MgB4 (Pnma, #62) was studied in r2SCAN meta-GGA, where its hole conductivity effective mass (directional harmonic mean) equals 0.240 m_0.

Within RPA@r²SCAN, MgLa2HfO6 (R-3) is found to have a ΔE_f of -3.6 eV/atom.

C10H12N2O8S2 (P-1, #2) ((001)-plane biaxial strain: +1%) was studied in r²SCAN+D3(BJ), where its theoretical minimum vertical band gap equals 3.854 eV.

ScFeSb (P63mc, #186) (ferromagnetically ordered) was studied in HSE06 hybrid DFT, where its magnetization M equals 0.7 Bohr magnetons per atom.

Within GGA-PBEsol, KLaCl4 (P4/mmm, #123) (using the KLaBr4 cell parameters) is found to have a bulk modulus B_0 of 13 GPa.

SrInGaO4 (Imma) (on the lattice of BaInGaO4) was studied in HSE06 hybrid DFT, where its theoretical minimum vertical band gap equals 3.048 eV.

Within GGA-PBEsol, Ba6Re2N6O (R-3) (-1.6% biaxial strain in the (0001) plane) (remark: doubtful) is found to have a density of states within about 0.4 eV of the Fermi energy of 0.491 states/eV per atom.

Within r2SCAN meta-GGA, Sr8RuRhO12 (R-3) (remark: doubtful) is found to have a m_e* of 6.19 m_0.

Ga3B5N6Sb2 (Pm, #6) was studied in HSE06 hybrid DFT (remark: doubtful), where its theoretical minimum vertical band gap equals 0.465 eV.

Within MACE-MPA-0 (machine-learned potential), tetragonal Mo5Si3 (I4/mcm) (at 2 GPa) is found to have an average volume per atom of 14 Å3/atom. When Mo5Si3 (I4/mcm) at ambient pressure is measured, the volume is 14.17 Å³/atom (diffraction).

Within WC, AuPbBi (Fddd, #70) is found to have a density of states within about 0.4 eV of the Fermi energy of 0.427 states/eV per atom.

Within r2SCAN meta-GGA, elpasolite Cs2KGaF6 (+1% axial strain in the [001] direction) is found to have an average volume per atom of 18 Å3/atom.

C5H6IN3O2 (P212121) (at 2 GPa) was studied in HSE06+D3(BJ), where its theoretical minimum vertical band gap equals 2.586 eV. In experiments on C5H6IN3O2 (P212121) at ambient pressure, the optical gap is 2.53 eV (UV-Vis transmission cutoff).

rhombohedral LaCuO3 was studied in BEEF-vdW, where its reflectivity R(λ = 589 nm) equals 44.01 %, its index of refraction at 589 nm equals 1.317, its optical extinction coefficient at a wavelength of 589 nm equals 2.010, its index of refraction at 193 nm equals 2.353 and its optical extinction coefficient at a wavelength of 193 nm equals 0.414.

A15 Mo3Pt ((001)-plane biaxial strain: +2%) was studied in MACE-MPA-0 (machine-learned potential), where its strain energy E_s equals 17.34 meV per atom and its half-trace of the in-plane stress tensor (compression negative) equals 8.524 GPa.

In3Se (Imm2, #44) was studied in MS1, where its theoretical E_gap equals 0.0 eV.

epsilon carbide (Fe3C) was studied in MS0, where its density of states within about 0.2 eV of the Fermi energy equals 0.522 states/eV per atom, its spin polarization ratio near the Fermi energy equals -17.03 % and its largest single-site spin moment (m_max) equals 2.198 Bohr magnetons.

Within vdW-DF3-opt2, Ca2N (R-3m, #166) is found to have an average volume per atom of 23 Å3/atom. Experiment gives Ca2N (R-3m) a volume of 24.02 Å³/atom (298 K, diffraction).

Within HSE06+D3(BJ), Ta4SeS11 (Pm, #6) is found to have a theoretical minimum vertical band gap of 0.711 eV.

Ir2Co2PdAl5 (C2/m, #12) was studied in GGA-PBEsol, where its density ρ equals 9.606 g/cc, its average distance from each atom to its closest neighbor equals 2.511 Å, its unit-cell parameter a equals 12.47 Å, its b equals 4.178 Å, its c equals 5.127 Å and its lattice parameter β (conventional cell) equals 105.8 degrees.

Within GGA-PBEsol, Ni7Sn (P-6m2) is found to have a ΔE_f of -0.1 eV/atom.

MgPb3Sn2Se6 (P3m1, #156) (-2% axial strain in the [11-20] direction) was studied in r2SCAN meta-GGA, where its strain energy E_s equals 2.047 meV per atom and its uniaxial stress (+ tensile, − compressive) equals -1.213 GPa.

Li2Cd2PSb (R3m) was studied in HSE06 hybrid DFT, where its theoretical E_gap equals 0.4 eV.

Within WC, Ti2NbB4 (Immm, #71) is found to have a density of states within about 0.2 eV of the Fermi energy of 0.310 states/eV per atom.